formula	symmetry	theory	result	experiment
Tl3TaTe2Se2	Fmm2	HSE06+D3	computed least direct gap 1.70 eV; density 7.67 g/cm³; energy above competing phases 104 meV/atom	-
Sc3Te4I	Cm	hybrid DFT (HSE06)	computed least direct gap 1.42 eV	-
langbeinite K2Mg2(SO4)3	-	hybrid DFT (HSE06)	computed least direct gap 7.75 eV	-
Hg2GeO4	Fddd	hybrid DFT (HSE06)	computed least direct gap 2.46 eV	-
La2AsO2	P-1	hybrid DFT (HSE06)	computed least direct gap 1.41 eV	-
KLiSO4	P63	DFT (r2SCAN)	computed least direct gap 6.19 eV	-
In2AlAsSe3	Cm	HSE06+D3	computed least direct gap 1.50 eV; density 5.14 g/cm³; energy above competing phases 35 meV/atom	-
orthorhombic GeS	Pnma	hybrid DFT (HSE06)	computed least direct gap 1.79 eV	smallest direct gap = 1.7 eV (single crystal, 20 K, photoreflectance)
PbThBr6	P-6	hybrid DFT (HSE06)	computed least direct gap 4.14 eV	-
ZnInAlSe4	R3m	hybrid DFT (HSE06)	computed least direct gap 0.96 eV	-
PbBrCl3	I4mm	hybrid DFT (HSE06)	computed least direct gap 1.25 eV	-
ZnTeO4	P21/c	hybrid DFT (HSE06)	computed least direct gap 2.51 eV	-
GaAl3O6	R3	hybrid DFT (HSE06)	computed least direct gap 6.90 eV	GaAl3O6 (alloy, R-3c): band gap = 7.88 eV (film, XPS energy-loss onset)
Hg3PCl3	R-3m	hybrid DFT (HSE06)	computed least direct gap 2.79 eV	-
Ra3La4O9	R3	DFT (r2SCAN)	computed least direct gap 2.97 eV	-
Li2SnPoO6	R3	hybrid DFT (HSE06)	computed least direct gap 2.52 eV	-
delafossite CuAlO2	R-3m	hybrid DFT (HSE06)	computed least direct gap 4.00 eV; density 5.11 g/cm³; energy above competing phases -35 meV/atom	density = 5.06 g/cm³ (delafossite)
NaAcSe2	R-3m	hybrid DFT (HSE06)	computed least direct gap 3.59 eV	-
LaTeF	P63/mmc	hybrid DFT (HSE06)	computed least direct gap 1.65 eV	-
CsYZnSe3	Cmcm	hybrid DFT (HSE06)	computed least direct gap 3.12 eV	band gap = 2.29 eV ((001) face, optical)
Ba2PdO2Cl2	I4/mmm	hybrid DFT (HSE06)	computed least direct gap 1.52 eV	-
Ca3NCl3	Pm-3m	hybrid DFT (HSE06)	computed least direct gap 2.52 eV	-
MnBrCl	C2/m	r2SCAN+rVV10	computed least direct gap 2.75 eV	-
ZnGaON	P3m1	hybrid DFT (HSE06)	computed least direct gap 2.64 eV; density 5.90 g/cm³; energy above competing phases -5 meV/atom	-
KTcO4	Pnma	hybrid DFT (HSE06)	computed least direct gap 4.93 eV	-
AlHF2	Cc	hybrid DFT (HSE06)	computed least direct gap 6.91 eV	-
TaOF3	Cmcm	hybrid DFT (HSE06)	computed least direct gap 4.85 eV	-
Ca2BiI	I41/amd	hybrid DFT (HSE06)	computed least direct gap 1.62 eV	-
NaCl·H2O	Pmma	hybrid DFT (HSE06)	computed least direct gap 6.63 eV	-
RbYZnSe3	Cmcm	hybrid DFT (HSE06)	computed least direct gap 3.08 eV	-
Zn2ScO2N	R3m	HSE06+D3	computed least direct gap 2.76 eV; density 5.39 g/cm³; energy above competing phases 34 meV/atom	-
SiNF	R-3m	hybrid DFT (HSE06)	computed least direct gap 6.88 eV	-